LuNiSi<sub>3</sub> in #65 by revPBE+D3 -> lattice constant a 3.826 Å, b-axis lattice constant 20.669 Å, cell parameter along the c axis 3.809 Å
GdN in Fm-3m by LAK -> formation energy -1.62 eV per atom [experimental value: formation enthalpy = -331 kJ/mol (rock salt)]
szomolnokite (FeSO4·H2O) in C2/c by r²SCAN0 -> computed VBM–CBM gap 5.74 eV
B2 ScRu in Pm-3m by r2SCAN meta-GGA -> volume 16.3 Å³ per atom [experimental value: volume = 16.43 Å³/atom (diffraction)]
double perovskite Sr<sub>2</sub>YTaO<sub>6</sub> by RPBE -> lattice constant a 5.895 Å, b-axis lattice constant 5.977 Å, cell parameter along the c axis 10.225 Å, β angle 124.99 degrees
demicheleite-(Cl) (BiSCl) in #62, on the r2SCAN+rVV10 structure by G₀W₀@r²SCAN, plus r²SCAN's shift by spin-orbit coupling -> computed VBM–CBM gap 2.18 eV [experimental value: band gap = 1.89 eV (experimental value quoted from Springer Materials)]
hexagonal Laves phase YOs<sub>2</sub> by PET-MAD (a learned potential that was trained on r²SCAN), at its own relaxed structure and not DFT's -> volume 17.9 Å³ per atom
B3 AlP by RPBE -> zone-centre transverse optical phonon frequency 420 cm-1 [experimental value: zone-centre TO phonon = 54.6 meV, or 440 cm⁻¹ (300 K)]
MnB4 in P21/c by r²SCANh -> single-crystal elastic constant C33 557 GPa, single-crystal elastic constant C44 262 GPa, single-crystal elastic constant C66 261 GPa
Tl4CdI6 in P4/mnc by vdW-DF-cx -> lattice constant a 9.040 Å, cell parameter along the c axis 9.598 Å [experimental value: a = 9.229, c = 9.605 Å (293 K, diffraction)]
NdB6 in Pm-3m by DFT (PBE) -> volume 10.1 Å³ per atom [experimental value: volume = 10.05 Å³/atom (diffraction)]
chalcopyrite CdSnAs<sub>2</sub> by r²SCAN+rVV10, corrected for spin-orbit coupling -> computed VBM–CBM gap 0.00 eV [experimental value: band gap = 0.26 eV (chalcopyrite)]
monoclinic CuF<sub>2</sub>, on the r2SCAN structure by RPA -> atomization energy per atom 3.32 eV per atom [experimental value: cohesive energy = 3.55 eV per atom (heats of formation)]
full-Heusler Ru<sub>2</sub>TiGe by HSE06 hybrid DFT -> volume 13.6 Å³ per atom
A15 Ti<sub>3</sub>Au by PBE+D3 -> formation energy -0.39 eV per atom
α-Ti<sub>3</sub>AlC<sub>2</sub> by B3LYP -> T<sub>Debye</sub> 794 K [experimental value: Debye temperature = 758 K (polycrystal, from elastic constants, ultrasonic pulse-echo)]